Computed values

According to DFT-PBE, a sheet of HfZrS2Se2 (-1.5% biaxial strain in its plane) has an ionization potential (IP) of 5.74 eV.
At the DFT-PBEsol level, gallium monoarsenide (GaAs) (space group No. 123) (remark: doubtful) shows a mean density of states in a window of roughly ±0.2 eV centred on EF of 0.493 states/eV per atom and an average Fermi velocity of 9.491 10⁵ m/s.
According to DFT-PBE, BiAlO3 (space group No. 194) has a theoretical minimum direct band gap of 1.592 eV.
According to DFT-PBEsol, ZrPtNi2Si4 (space group No. 6) has a mean density of states in a window of roughly ±0.2 eV centred on EF of 0.371 states/eV per atom.
At the DFT-PBE level, YScSb4 (space group No. 38) (at 1.5 GPa) shows a mean density of states in a window of roughly ±0.2 eV centred on EF of 0.539 states/eV per atom.
At the PET-OMat-S (machine-learned potential) level, Pd2TiNiGe2 (space group P-6m2) shows a lowest Γ-point phonon frequency excluding acoustic modes (imaginary reported as negative) of -42.46 cm-1.
At the r2SCAN+SOC level, Y3Sc2InAs6 (space group No. 156) shows a mean density of states in a window of roughly ±0.4 eV centred on EF of 0.136 states/eV per atom.
According to PET-MAD-S 1.6 (machine-learned potential), Ti3Nb2N5 (space group No. 166) (-2.4% biaxial strain in the (10-10) plane) has a cell volume per atom of 9.8 Å³/atom.
At the r2SCAN+rVV10 level, InGa3AlN5 (space group R3m) shows a conduction-band effective mass of 0.15 mₑ.
According to rigid-ion Morse (force field), tetragonal strontium tin oxide (at 2.5 GPa) has a H − H(Pm-3m) of -5.04 meV per atom.
According to mBJ, MgZn2Se3 (space group No. 156) has a hole eff. mass (directional harmonic avg.) of 0.588 mₑ.
According to DFT-PBEsol, HfMnGe (space group No. 189) (+1.5% uniaxial strain along [0001]) has a mean density of states in a window of roughly ±0.2 eV centred on EF of 0.879 states/eV per atom, an E_strain of 1.696 meV per atom and a uniaxial stress (tension positive) of 1.925 GPa.
According to DFT (LDA), Pu2C3-type diyttrium tricarbide has a mean density of states in a window of roughly ±0.4 eV centred on EF of 0.352 states/eV per atom.
At the DFT-PBEsol level, manganese monotelluride (MnTe) (space group No. 166) shows a cell volume per atom of 22.7 Å³/atom. Measurements on MnTe (P63/mmc) find a volume of 25.20 Å³/atom (diffraction).
At the PET-OMAD-S (machine-learned potential) level, WTiO4 (space group No. 65) (-1% uniaxial strain along [100]) shows an E_strain of 1.599 meV per atom and a uniaxial stress (tension positive) of -4.751 GPa.
According to rigid-ion Morse (force field), MgGeO3 (space group I4/mcm) (at 5 GPa) has a cell volume per atom of 9.6 Å³/atom. Measurements on MgGeO3 (C2/c) at ambient pressure find a volume of 10.88 Å³/atom (293 K, diffraction).
According to DFT-PBEsol, Ni6BSi2 (space group P-62m) (-1.6% uniaxial strain along [0001]) has a cell parameter a of 6.116 Å, a lattice parameter c of 2.760 Å, a ρ of 7.786 g/cm^3, a mean NN distance of 2.209 Å, a shortest Ni nearest-neighbour distance of 2.042 Å and a longest Ni–neighbour distance in the first coordination sphere of 2.760 Å. Experimentally, unstrained Ni6BSi2 (P-62m) has a = 6.105, c = 2.895 Å (diffraction).
According to PET-OMAD-S (machine-learned potential), ZrSi7C8 (space group P3m1) has an enthalpy of formation of -0.16 eV/atom.
According to r2SCAN+D3(BJ)-ATM, CdSn2O3 (space group No. 12) has a hole eff. mass (directional harmonic avg.) of 1.266 mₑ.
At the DFT-PBE level, PbZrO3 (space group Amm2) (+2.4% biaxial strain in the (001) plane, other dimensions held) shows an E_strain of 15.80 meV per atom and an average in-plane stress (tensile positive) of 6.745 GPa.
According to DFT-PBEsol, Li2VNbO6 (space group No. 148) has a bulk elastic modulus of 149 GPa.
At the DFT (LDA) level, W7Co (space group No. 12) (on the lattice of W7Mo) shows a net magnetic moment μ of 0.19 μ_B/atom.
According to DFT-PBEsol, CsCu2Cl3 (space group Cmcm) has a theoretical minimum direct band gap of 1.911 eV. Experimentally, CsCu2Cl3 (Cmcm) has an optical gap of 4.33 eV (film, 90 K, optical absorption).
At the DFT (LDA) level, Al2AsBi (space group No. 156) shows a ρ of 5.269 g/cm^3, a mean NN distance of 2.541 Å, a cell parameter a of 4.206 Å, a lattice parameter c of 13.90 Å and an average Bi-site bond length (4 nearest neighbors) of 2.668 Å.
According to DFT-PBE, YCo4B4 (space group No. 137) has a cell parameter a of 5.004 Å and a lattice parameter c of 6.974 Å. Measurements on YCo4B4 (P42/nmc) find a = 5.028, c = 7.015 Å (298 K).
According to DFT-PBEsol, NaMgF3 (space group Pm-3m) has an enthalpy of formation of -3.22 eV/atom. Experiment gives NaMgF3 (Pnma) a formation enthalpy of -1716 kJ/mol, or -3.557 eV/atom (298 K).
According to DFT-PBEsol, a sheet of PtTe2 (+4% biaxial strain in its plane) (remark: without LO-TO splitting) has a highest phonon wavenumber at q = 0 (without LO–TO splitting) of 172 cm-1.
According to PET-OMat-S (machine-learned potential), ordered In0.5Ga0.5Sb (space group No. 156) (remark: without LO-TO splitting) has a highest phonon wavenumber at q = 0 (without LO–TO splitting) of 190 cm-1.
According to GFN1-xTB (tight binding), B5NP4 (space group No. 8) (-2% uniaxial strain along [010]) has a conduction-band effective mass of 0.62 mₑ.
According to MACE-MPA-0 (machine-learned potential), AuAg8In2Sb (space group No. 38) (+1.6% biaxial strain in the (001) plane) has a cell volume per atom of 19.8 Å³/atom.
According to DFT-PBEsol, CuSn3 (space group No. 12) (at 2 GPa) has a longest Cu–neighbour distance in the first coordination sphere of 2.665 Å and a change in cell volume of -2.890 %.
According to DFT (LDA), ordered GeS0.5Te0.5 (space group No. 8) (-1.5% biaxial strain in the (100) plane) has a longest Ge–neighbour distance in the first coordination sphere of 3.070 Å and an out-of-plane strain normal to (100) of 1.619 %.